Simulation summary

Sn2CSi (R3m, no. 160) by DFT (r2SCAN) -> volume 20 A^3/atom
SiBiTe3 (P-31m, no. 162) by LC-ωPBE -> calculated smallest valence-to-conduction band gap at the same k-point 5.376 eV [measured: SiBiTe3 (R-3): band gap 0.25 eV (infrared absorption edge)]
ordered Cs0.5Rb0.5Br (R-3m, no. 166) by DFT (LDA) -> volume 40 A^3/atom
La2Au3Si (Pmm2, no. 25) by LAK -> D(E) averaged from about 0.2 eV below to about 0.2 eV above EF 0.566 states/eV per atom
Pb4HgS3Se2 (I4mm) by hybrid DFT (HSE06) -> D(E) averaged from about 0.2 eV below to about 0.2 eV above EF 0.021 states/eV per atom
antifluorite Mg2C by revM06 -> calculated smallest valence-to-conduction band gap at the same k-point 3.978 eV
CaIrGaZn (R3m) by r2SCAN+rVV10 (remark: doubtful: it includes the strain energy of another functional's geometry) -> formation energy from the elements -0.4 eV per atom
InAl3SbAs3 (P3m1, no. 156), biaxial ε∥ = +3%, (10-10) plane by PET-OMat-S (machine-learned potential) -> lowest zone-center optical phonon frequency (negative if imaginary) 34.48 cm-1
YRu2Ga2C (P4/mmm, no. 123) by r2SCAN+SOC -> volume 15 A^3/atom
CsCaScF6 (P-6, no. 174) by PET-MAD-S 1.6 (machine-learned potential) -> lowest zone-center optical phonon frequency (negative if imaginary) 66.24 cm-1
AuCd-type MoIr by DFT (LDA) -> D(E) averaged from about 0.2 eV below to about 0.2 eV above EF 0.666 states/eV per atom, average Fermi velocity 5.530 10⁵ m/s
Fe8Co2InSn (I4/mmm, no. 139) by DFT (r2SCAN) (remark: without LO-TO splitting) -> highest phonon wavenumber at q = 0 (without LO–TO splitting) 280 cm-1
SrLaKSSe2 (Cmcm) by DFT (r2SCAN) (remark: without LO-TO splitting) -> highest phonon wavenumber at q = 0 (without LO–TO splitting) 247 cm-1
Al2Te5 (I4/m, no. 87), lattice parameters set to In2Te5 values by LAK -> calculated smallest valence-to-conduction band gap at the same k-point 1.710 eV
HfCoNiSi3 (R3m, no. 160) by PET-OMat-S (machine-learned potential) -> formation energy from the elements -0.5 eV per atom
Mg2ZrO4 (Pbam, no. 55) by hybrid DFT (HSE06) -> calculated energy band gap 5.5 eV
3R β-CuCNS by DFT (r2SCAN) -> cell parameter a 3.788 Å, lattice parameter c 16.38 Å, ρ_calc 2.978 g cm⁻³, average nearest-neighbor distance 1.469 Å [measured: a = 3.857, c = 16.449 Å (3-layer polytype, powder X-ray diffraction); CuCNS (phase not stated): density 2843 kg/m³, or 2.843 g/cm³ (298 K)]
ordered GaSb0.75P0.25 (P-43m, no. 215) by PET-MAD-S 1.6 (machine-learned potential) -> formation energy from the elements -0.3 eV per atom
HfZr2TiO8 (I-42m, no. 121) by HSEsol -> calculated smallest valence-to-conduction band gap at the same k-point 5.342 eV
beta-cristobalite-type GeO2 (I-42d), +1% biaxial strain in the (001) plane by evGW@r2SCAN -> calculated smallest valence-to-conduction band gap at the same k-point 8.150 eV [measured: unstrained GeO2 (rutile, P42/mnm): optical gap 5.35 eV (direct-allowed transition)]
SrLa2InN (P4/mmm) by hybrid DFT (HSE06) -> formation energy from the elements -0.8 eV per atom
Ni6Ge2Si (P-62m, no. 189) by hybrid DFT (HSE06) (remark: doubtful: it includes the strain energy of another functional's geometry) -> formation energy from the elements -0.4 eV per atom
Ga2AlN3 (I-4m2, no. 119) by MS2 -> volume 11 A^3/atom
ScVSi (P4/nmm, no. 129) by hybrid DFT (HSE06) -> volume 16 A^3/atom
Mo2RuNi (P4/mmm, no. 123) by RPA@r2SCAN -> formation energy from the elements 0.0 eV per atom
alpha-SrSiO3 (C2/c, no. 15), biaxial ε∥ = -0.8%, (100) plane by r2SCAN50 -> calculated smallest valence-to-conduction band gap at the same k-point 9.746 eV
Zr3CdC (Pm-3m) by r2SCAN-L -> formation energy from the elements -0.5 eV per atom
Pb7SnSe8 (Fm-3m, no. 225), lattice parameters set to Pb7SnS8 values by DFT (r2SCAN) -> average nearest-neighbor distance 2.964 Å, mean bond length between the Se site and its 6 nearest neighbours 2.978 Å
Na2TaBiO6 (R3) by DD-r2SCANH -> calculated energy band gap 3.3 eV
Zr2FeGe (P21/m, no. 11) by DFT (r2SCAN) -> lowest zone-center optical phonon frequency (negative if imaginary) 102.3 cm-1
TaNb2Mn (Immm, no. 71) by DFT (r2SCAN) (remark: without LO-TO splitting) -> highest phonon wavenumber at q = 0 (without LO–TO splitting) 276 cm-1
Sc4AsS4 (I4/m, no. 87) by hybrid DFT (HSE06) -> calculated energy band gap 0.0 eV